Computed values

formula, space group, case, theory, remark, result, experiment
InGaSbAs, R3m, -, GGA-PBE, -, V/N 29.9 Å^3/atom, -
Ga3Al2BN6, "P3m1, No. 156", in the unit cell of Sc3Al2BN6, GGA-PBEsol, -, calculated bandgap energy 1.79 eV, -
tetragonal caesium superoxide, -, under 2 GPa pressure, r2SCAN meta-GGA, -, DOS within ~0.2 eV of EF 2.144 states/eV per atom; mean Fermi speed 0.936 10⁵ m/s, -
Zr3TaC4, "Pm-3m, No. 221", -, DFT-LDA, -, DOS within ~0.2 eV of EF 0.210 states/eV per atom, -
CaFeTaO5, "C2/c, No. 15", -, PBE+U, -, V/N 13.8 Å^3/atom, -
BaGa2ZrO6, P4/mmm, -, GGA-PBEsol, -, heat of formation -2.30 eV atom⁻¹, -
Zn3SeTe2, "I-4m2, No. 119", -, DFT-LDA, -, θD from the mean sound velocity 230.2 K, -
cubic CsPbF3, Pm-3m, "+1% uniaxial strain along [111], other dimensions held", GGA-PBE, -, strain energy 0.145 meV per atom; uniaxial stress (tension positive) 0.558 GPa, -
omeiite (OsAs2), -, "(010) biaxial strain, ε = +1.5%", GGA-PBE, -, V/N 17.8 Å^3/atom, "unstrained OsAs2 (Pnnm): volume 16.66 Å³/atom (298 K, diffraction)"
SrCu2As2, "P-3m1, No. 164", "(0001) biaxial strain, ε = +2.4%", GGA-PBEsol, -, V/N 20.3 Å^3/atom, -
Ni8GeSi7, "Cm, No. 8", "(001) biaxial strain, ε = -1%", DFT-LDA, -, DOS within ~0.4 eV of EF 0.275 states/eV per atom, -
BaZrTi2O7, "Imma, No. 74", -, GGA-PBEsol, -, heat of formation -3.15 eV atom⁻¹, -
Mn2GaAlGe2, "P4mm, No. 99", -, GGA-PBEsol, -, net magnetization 0.57 μB per atom, -
TaNbN2, "P-6, No. 174", "(0001) biaxial strain, ε = -1.6%", PET-OMat-S (machine-learned potential), -, strain energy 11.91 meV per atom; mean biaxial stress (tension positive) -10.45 GPa, -
AgFePO4, "P21/c, No. 14", -, PBE+U, -, V/N 15.1 Å^3/atom, -
BiGaS3, "R3c, No. 161", -, GGA-PBEsol, without LO-TO splitting, top zone-centre optical mode 315 cm-1, -
rock-salt silver(I) chloride, -, "(111) biaxial strain, ε = +0.8%", r2SCAN meta-GGA, -, V/N 21.4 Å^3/atom, unstrained AgCl (Fm-3m): volume 21.33 Å³/atom (diffraction)
In2Ga3AlN6, Cm, -3% biaxial strain in the (001) plane, GFN1-xTB (tight binding), -, strain energy 12.26 meV per atom; mean biaxial stress (tension positive) -4.781 GPa, -
GaB2Sb3, "P3m1, No. 156", -, GGA-PBE, -, V/N 21.8 Å^3/atom, -
Mg2TlAlCl8, "Cmmm, No. 65", under 1 GPa pressure, PBE+D3, doubtful, hole effective mass (harmonic mean over directions) 0.611 m_e, -
aluminium arsenide, -, -, r2SCAN meta-GGA, -, calculated bandgap energy 1.82 eV, band gap 2.17 eV (300 K)
L12 HfRh3, -, "(001) biaxial strain, ε = -2.4%", DFT-LDA, -, DOS within ~0.2 eV of EF 0.910 states/eV per atom; mean Fermi speed 4.301 10⁵ m/s, -
Sn2GeSiO8, "P2/m, No. 10", "+4.5% biaxial strain in (001), no Poisson relaxation", revPBE+D3(BJ), doubtful: the gap is so narrow that the bands may be inverted, CBM effective mass 0.21 m_e, -
MoReSe4, "P-6m2, No. 187", -, rVV10, -, net magnetization 0.10 μB per atom, -